Computed values

Li5PS4Cl2 [Amm2], +1% biaxial strain in the (001) plane, other dimensions held by PBEsol => harmonic mean of the directional hole effective masses 1.429 m0, strain energy E_s 0.790 meV per atom, average of the two in-plane principal stresses (tension taken as positive) 0.778 GPa
CaBrCl [P2/m, #10], -1.2% isotropic strain within the (001) plane by PBEsol => static dielectric constant κ 7.4
V₃Al₃N₈ [P-6, #174], uniaxially strained by +1.6% along [1-100] by r2SCAN (remark: doubtful) => density of states within about 0.4 eV of the Fermi energy 0.161 states/eV per atom
cubic perovskite ZrBaO₃, initialized in Pm-3m symmetry by optB86b-vdW (remark: doubtful: it includes the strain energy of another functional's geometry) => energy relative to the P63/mmc phase -66.81 meV per atom
Cd₆S₅Se [Cm, #8] by PBE => theoretical direct gap E_g,dir 1.035 eV
GeC [R-3m, #166], pressure: 4.5 GPa by PBE+D3 => volume per atom 14.3 Å³ per atom
hexagonal GaTe [P63/mmc] by PBE+D3(BJ) => lowest optical phonon frequency at Γ (imaginary shown as negative) 19.17 cm⁻¹
AlGaO₃ [Cm, #8] by PBE => a 12.22 angstrom, cell parameter along the b axis 3.009 angstrom, length of lattice vector c 5.770 angstrom, mass per unit volume 4.664 g cm⁻³, avg. NN distance r_NN 1.841 angstrom, β (conventional cell) 103.8 deg
HfSi₅N₈ [Pm, #6] by PBEsol => volume per atom 11.4 Å³ per atom
Zr₇Sr₂O₁₆ [R-3, #148] by HSE06@PBE => theoretical E_g 6.01 eV
Zn₂NCl [P3m1, #156], +2% isotropic strain within the (0001) plane by PBE+D3(BJ) (remark: doubtful: the gap is so narrow that the bands may be crossed or inverted) => theoretical direct gap E_g,dir 0.056 eV [measured: unstrained Zn2NCl (Pna21): band gap = 3.21 eV]
TiHfSr₂O₆ [C2/m, #12] by PBE (remark: doubtful: it includes the strain energy of another functional's geometry) => formation energy -3.21 eV per atom
hcp Ni by PBEsol => density of states within about 0.2 eV of the Fermi energy 1.985 states/eV per atom, average Fermi velocity 2.135 10⁵ m/s, electron spin polarization in an energy window around E_F -82.51 %, maximum local spin moment 0.590 Bohr magnetons [measured: Ni (Fm-3m): ordered moment = 0.6 μB (for Ni, reduced to saturation at 0 K)]
Zn₂HgCdS₄ [P3m1, #156], pressure: 8 GPa by MACE-MPA-0 (machine-learned potential) => volume per atom 21.0 Å³ per atom
CsBr [P6₃/mmc, #194] by PBEsol (remark: doubtful) => theoretical E_g 4.17 eV [measured: CsBr (Pm-3m): band gap = 7.3 eV]
clausthalite (PbSe), NaCl-type starting structure by MACE-MPA-0 (machine-learned potential) (remark: doubtful: it includes the strain energy of another functional's geometry) => energy relative to the Cmcm phase -58.26 meV per atom